## Mn6O in P-31m, under uniaxial strain of -2.25% in the [11-20] direction, other dimensions fixed
LDA results
theoretical band gap: 0.00 eV

## Sn3O4 in P21/c, +0.75% uniaxial strain along [001]
r²SCAN+rVV10 results
theoretical band gap: 2.02 eV
experiment: Sn3O4 (P21/c): band gap = 2.61 eV (nanostructure, diffuse reflectance)

## SrBi2O4 in C2/m, -3% biaxial strain in the (100) plane
HSE06+D3 results
theoretical band gap: 3.94 eV

## C6H22Br4N2Sn in P-1, constrained to the C6H22Cl4N2Sn lattice
LDA results
theoretical band gap: 3.93 eV

## MnPd2Al in I4/mmm, constrained to the MnPd2Ga lattice
r2SCAN results
theoretical band gap: 0.00 eV

## AgC2N3 in Pnma
rMGGAC results
theoretical band gap: 4.05 eV

## Cd4ZnSTeSe3 in C2, +0.8% uniaxial strain along [010]
HSE06 results
theoretical band gap: 1.49 eV

## HgCr2O4 in I41/amd, ε_biax = -1% in the (100) plane
HISS results
theoretical band gap: 3.82 eV

## theta-TaN in P-6m2, ε_biax = -2.4% in the (10-10) plane
HSE03 results
theoretical band gap: 0.00 eV
experiment: unstrained TaN (ε, hexagonal B35): band gap = 0 eV (a metal, no gap)

## ordered TaW0.5Mo0.5N2 in P3m1, 8 GPa
PBEsol results
theoretical band gap: 0.00 eV

## C10H8As3O6Nb in C2
SCAN+rVV10 results
theoretical band gap: 1.81 eV

## Ti4CuNi in P4/mmm, 8 GPa
HSE06 results
theoretical band gap: 0.00 eV

## CaNiF6 in R-3, +3.6% biaxial strain in the (11-20) plane, other dimensions held
HSE06 results
theoretical band gap: 4.29 eV

## MnZn2InN in P4/mmm, on the lattice of MnCo2InN
PBEsol results
theoretical band gap: 0.00 eV

## GeSn6C in R3m, 8 GPa
r2SCAN results
theoretical band gap: 0.00 eV

## Hf4Ni4BiSb3 in Amm2
HSE06+D3(BJ) results
theoretical band gap: 0.00 eV